Simulation summary

Na3Mo4O12 (space group R-3); r2SCAN+U (remark: the magnetic order is undecided); site magnetic moment (max.) 1.66 μB; saturation magnetization 0.13 T; energy gain of the FM state over the most stable alternative spin configuration 0.0 meV per magnetic atom
CoNi2 (space group R-3m); r²SCAN; site magnetic moment (max.) 2.01 μB; saturation magnetization 1.22 T; magnitude of the spin polarization at the Fermi level 71 %; energy gain of the FM state over the most stable alternative spin configuration 31 meV per magnetic atom
TlBiMn2O6 (space group R3); r2SCAN+rVV10; site magnetic moment (max.) 2.38 μB; saturation magnetization 0.00 T; energy gain of the FM state over the most stable alternative spin configuration -19 meV per magnetic atom
Co4Pt (space group I4/m); r²SCAN; site magnetic moment (max.) 2.04 μB; saturation magnetization 1.58 T; magnitude of the spin polarization at the Fermi level 73 %; energy gain of the FM state over the most stable alternative spin configuration 102 meV per magnetic atom
4H-SrMnO3 (space group P63/mmc); r2SCAN+U; site magnetic moment (max.) 2.51 μB; saturation magnetization 0.00 T; energy gain of the FM state over the most stable alternative spin configuration -71 meV per magnetic atom [experiment: SrMnO3 (cubic, Pm-3m): ordered moment 2.6 μB (for Mn, 77 K)]
Zr3Al (space group Pm-3n); r²SCAN (remark: the magnetic order is undecided); site magnetic moment (max.) 0.06 μB; saturation magnetization 0.05 T; magnitude of the spin polarization at the Fermi level 36 %; energy gain of the FM state over the most stable alternative spin configuration 2 meV per magnetic atom
Na3Ni2SbO6 (space group C2/m); r2SCAN+U; site magnetic moment (max.) 1.70 μB; saturation magnetization 0.00 T; energy gain of the FM state over the most stable alternative spin configuration -2 meV per magnetic atom
Pd7Se4 (space group P-43m); HSE06; site magnetic moment (max.) 0.18 μB; saturation magnetization 0.05 T
Ni6OsZn (space group Fm-3m); r²SCAN; site magnetic moment (max.) 0.77 μB; saturation magnetization 0.43 T; magnitude of the spin polarization at the Fermi level 16 %; energy gain of the FM state over the most stable alternative spin configuration 20 meV per magnetic atom
LiHg10Zn6RuO18 (space group P1); r²SCAN (remark: the magnetic order is undecided); site magnetic moment (max.) 1.46 μB; saturation magnetization 0.06 T; energy gain of the FM state over the most stable alternative spin configuration -1 meV per magnetic atom
GdLu7Mo11O44(SO4) (space group P1); r²SCAN (remark: the magnetic order is undecided); site magnetic moment (max.) 6.85 μB; saturation magnetization 0.06 T; energy gain of the FM state over the most stable alternative spin configuration 0.0 meV per magnetic atom
La2NiHfO6 (space group P2_1/c); r²SCAN; site magnetic moment (max.) 1.66 μB; saturation magnetization 0.00 T; energy gain of the FM state over the most stable alternative spin configuration -6 meV per magnetic atom
NiTiO3 (space group C2/m); r²SCAN (remark: the magnetic order is undecided); site magnetic moment (max.) 1.64 μB; saturation magnetization 0.42 T; energy gain of the FM state over the most stable alternative spin configuration 0.0 meV per magnetic atom [experiment: NiTiO3 (trigonal, R-3): ordered moment 2.2 μB (for Ni, 4.2 K); NiTiO3 (R-3): saturation moment per atom 0.446 μB (in a saturating field, 1.5 K, pulsed-field magnetisation)]
NaGdOs3Si3 (space group P4/nmm); r²SCAN (remark: the magnetic order is undecided); site magnetic moment (max.) 7.06 μB; saturation magnetization 0.00 T; magnitude of the spin polarization at the Fermi level 0.00 %; energy gain of the FM state over the most stable alternative spin configuration -4 meV per magnetic atom
AgCr2As2S4 (space group P-3m1); r²SCAN (remark: the magnetic order is undecided); site magnetic moment (max.) 2.74 μB; saturation magnetization 0.39 T; magnitude of the spin polarization at the Fermi level 68 %; energy gain of the FM state over the most stable alternative spin configuration 0.0 meV per magnetic atom
Gd3Mg2Si3O11N (space group I-4); r²SCAN (remark: the magnetic order is undecided); site magnetic moment (max.) 6.88 μB; saturation magnetization 0.00 T; energy gain of the FM state over the most stable alternative spin configuration -1 meV per magnetic atom
RbFe12Co14Ga4 (space group P3m1); r²SCAN (remark: the magnetic order is undecided); site magnetic moment (max.) 3.10 μB; saturation magnetization 1.68 T; magnitude of the spin polarization at the Fermi level 6 %; energy gain of the FM state over the most stable alternative spin configuration 0.0 meV per magnetic atom
La16Ni7CoO32 (space group P2/m); r2SCAN+U; site magnetic moment (max.) 2.47 μB; saturation magnetization 0.02 T; energy gain of the FM state over the most stable alternative spin configuration -115 meV per magnetic atom
Gd2MgO2Se2 (space group R-3m); r²SCAN; site magnetic moment (max.) 6.86 μB; saturation magnetization 0.00 T; energy gain of the FM state over the most stable alternative spin configuration -3 meV per magnetic atom
tetragonal diiron boride; r²SCAN; site magnetic moment (max.) 2.46 μB; saturation magnetization 1.97 T; magnitude of the spin polarization at the Fermi level 58 %; energy gain of the FM state over the most stable alternative spin configuration 164 meV per magnetic atom [experiment: ordered moment 1.9 μB (tetragonal CuAl2-type, for Fe), saturation magnetisation 1.51 T (293 K)]
2H-vanadium ditelluride; r2SCAN+rVV10; site magnetic moment (max.) 1.27 μB; saturation magnetization 0.00 T; magnitude of the spin polarization at the Fermi level 0.00 %; energy gain of the FM state over the most stable alternative spin configuration -5 meV per magnetic atom
Mn3ZnB4 (space group Pmmm); r²SCAN; site magnetic moment (max.) 2.80 μB; saturation magnetization 0.00 T; magnitude of the spin polarization at the Fermi level 0.00 %; energy gain of the FM state over the most stable alternative spin configuration -98 meV per magnetic atom
MnIn22SiAs8Se24 (space group Cm); r2SCAN+rVV10 (remark: the magnetic order is undecided); site magnetic moment (max.) 4.26 μB; saturation magnetization 0.04 T; energy gain of the FM state over the most stable alternative spin configuration -1 meV per magnetic atom
MnTi3O6 (space group R-3); r²SCAN; site magnetic moment (max.) 4.03 μB; saturation magnetization 0.00 T; magnitude of the spin polarization at the Fermi level 0.00 %; energy gain of the FM state over the most stable alternative spin configuration -36 meV per magnetic atom
vanadium dioxide (space group Imma); r2SCAN+U; site magnetic moment (max.) 0.86 μB; saturation magnetization 0.35 T; magnitude of the spin polarization at the Fermi level 100 %; energy gain of the FM state over the most stable alternative spin configuration 21 meV per magnetic atom
Y2Hf3 (space group Pbcm); r²SCAN (remark: the magnetic order is undecided); site magnetic moment (max.) 0.57 μB; saturation magnetization 0.01 T; magnitude of the spin polarization at the Fermi level 8 %; energy gain of the FM state over the most stable alternative spin configuration -1 meV per magnetic atom
ReCo8 (space group I4/mmm); r²SCAN; site magnetic moment (max.) 1.92 μB; saturation magnetization 1.68 T; magnitude of the spin polarization at the Fermi level 26 %; energy gain of the FM state over the most stable alternative spin configuration 28 meV per magnetic atom
AcNiO3 (space group Pm-3m); r²SCAN; site magnetic moment (max.) 1.04 μB; saturation magnetization 0.20 T; magnitude of the spin polarization at the Fermi level 100 %; energy gain of the FM state over the most stable alternative spin configuration 9 meV per magnetic atom
TiTa6V12WS38 (space group P-3); r²SCAN; site magnetic moment (max.) 1.42 μB; saturation magnetization 0.19 T; magnitude of the spin polarization at the Fermi level 100 %
Cu2Nb7TcO20F (space group Cm); r2SCANh; site magnetic moment (max.) 1.61 μB; saturation magnetization 0.00 T; energy gain of the FM state over the most stable alternative spin configuration -2 meV per magnetic atom
Cu3Ge2Nb2O12 (space group P-1); r2SCAN+U (remark: the magnetic order is undecided); site magnetic moment (max.) 0.73 μB; saturation magnetization 0.00 T; energy gain of the FM state over the most stable alternative spin configuration 0.0 meV per magnetic atom
Mg9PdSi10P20 (space group I-4); r²SCAN; site magnetic moment (max.) 0.51 μB; saturation magnetization 0.03 T